compound	symmetry	system	theory	volume per atom [Å³/atom]	lab value
ordered Rb0.5Na0.5HS	I4/m, no. 87	-	DFT-HSE06	21.8	-
A15 Zr3Au	Pm-3n	-	DFT-PBE	21.1	volume 20.64 Å³/atom (diffraction)
AgFeS2	P1, no. 1	-	DFT-r2SCAN	20.8	AgFeS2 (I-42d): volume 20.62 Å³/atom (diffraction)
TlMnCl3	Pnma, no. 62	-	r²SCAN+U	25.3	-
YB6C2	Cmmm, no. 65	-	DFT-r2SCAN	9.9	-
beta-MgMoO4	-	-	r²SCAN+rVV10	13.2	volume 13.23 Å³/atom (293 K, diffraction)
HgIr2O4	Fd-3m	-	DFT-r2SCAN	13.0	-
KBa2GaSe4	I-42m, no. 121	-	r²SCAN+rVV10	29.4	-
LuPt2Si2	P4/nmm	-	DFT-r2SCAN	16.7	LuPt2Si2 (I4/mmm): volume 16.67 Å³/atom (diffraction)
BaLa2NiO5	I4/mcm, no. 140	-	DFT-PBE	15.5	-
CsAuI2Cl	I4/mmm, no. 139	-	DFT-r2SCAN	38.9	-
NaAl3Sb2Se2	P-4m2, no. 115	-	r²SCAN+rVV10	28.1	-
NiFeP2S2	P21, no. 4	-	DFT-PBE	13.6	-
PdPtBr4	P-4n2	no spin	r²SCAN+rVV10	27.2	-
Fe4Ni	R-3m, no. 166	-	DFT-r2SCAN	11.7	-
Li7Ge2	Cmmm	-	DFT-PBE	15.2	-
RuRhZnSb	P4/nmm, no. 129	-	DFT-r2SCAN	14.9	-
NaMn2F5	P-42m, no. 111	-	DFT-r2SCAN	13.4	-
Ca3GeN3	R-3, no. 148	-	DFT-r2SCAN	16.1	-
IrSn	P213, no. 198	-	DFT-r2SCAN	17.4	IrSn (P63/mmc): volume 19.05 Å³/atom (diffraction)
CoMnO2	P-4m2, no. 115	-	r²SCAN+U	12.5	-
NaAuTe	Pmma, no. 51	-	rev-vdW-DF2	29.7	NaAuTe (P63/mmc): volume 25.54 Å³/atom (diffraction)
Ta3C2	R-3m, no. 166	-	DFT-r2SCAN	12.7	-
CuFe2CrS5	P21/c	-	DFT-r2SCAN	18.9	-
KGaO2	P212121	-	DFT-PBEsol	14.9	KGaO2 (Pbca): volume 15.07 Å³/atom (diffraction)
Cd2OS	C222	-	DFT-HSE06	20.3	-
Ba2Mg14Cd3	R-3m, no. 166	-	DFT-r2SCAN	25.6	-
α-quartz GeO2	P3121	-	r²SCAN+U+rVV10	13.2	volume 13.54 Å³/atom (298 K, diffraction)
cubic perovskite SrCoO3	-	-	DFT-r2SCAN	10.9	volume 11.23 Å³/atom (diffraction)
V2Be3As	P63/mmc, no. 194	-	DFT-r2SCAN	10.4	-
CaNi2GaO6	C2/m	-	r²SCAN+rVV10	11.5	-
ZrIr2Be	Fm-3m, no. 225	-	DFT-r2SCAN	14.7	-